Mn5Si3O12 (Ia-3d) by PBE+U (remark: in its own antiferromagnetic order) -> net magnetic moment 0.0 μB/atom
fluorite-type cobalt disilicide by HSEsol -> formation energy -0.4 eV/atom; vs measured: formation enthalpy = -103 kJ/mol
hexagonal La2O2S (P-3m1) by r2SCAN -> formation energy -3.4 eV/atom; vs measured: formation enthalpy = -1724 kJ/mol (powder, average of compiled experimental values)
A15 Cr3Ga (Pm-3n) by AM05 -> formation energy -0.1 eV/atom; vs measured: formation enthalpy = -47.2 kJ/mol, or -0.1223 eV/atom (powder, 298 K, direct synthesis calorimetry)